{"formula": "GaAl2As3", "sg": "P3m1", "case": "-1.6% uniaxial strain along [1-100]", "xc": "DFT (PBEsol)", "average electron effective mass [m_e]": 0.08}
{"formula": "monoclinic strontium lanthanum palladium arsenide SrLaPd₄As₄", "sg": "C2/m", "xc": "WC", "electronic DOS in a window of about ±0.2 eV centered on the Fermi energy [states/eV per atom]": 0.383}
{"formula": "tetragonal GdPd₉Ga₂ intermetallic", "sg": "I4₁/amd", "xc": "PBE+U", "lattice parameter a [Å]": 10.90, "unit-cell parameter c [Å]": 6.774}
{"formula": "La2Zn17", "sg": "R-3m", "xc": "SevenNet-0 (machine-learned potential)", "ΔHf [eV/atom]": -0.27, "observed": "formation enthalpy = -473.2 kJ/mol (powder, 298 K, solution calorimetry in liquid tin)"}
{"formula": "WMoSe4", "case": "sheet, +0.5% biaxial strain in its plane", "xc": "GFN1-xTB (tight binding)", "average electron effective mass [m_e]": 0.56}
{"formula": "tetragonal cobalt palladium antimonide Co₃Pd₃Sb₂", "sg": "P4mm", "xc": "SCAN", "remark": "doubtful: it includes the strain energy of another functional's geometry", "ΔHf [eV/atom]": -0.07}
{"formula": "tetragonal LiPt₆Cd intermetallic", "sg": "P4/mmm", "xc": "DFT (PBE)", "electronic DOS in a window of about ±0.2 eV centered on the Fermi energy [states/eV per atom]": 0.703}
{"formula": "niobium diselenide", "case": "2D form, +1% in-plane biaxial strain", "xc": "DFT (PBE)", "electron work function [eV]": 5.57}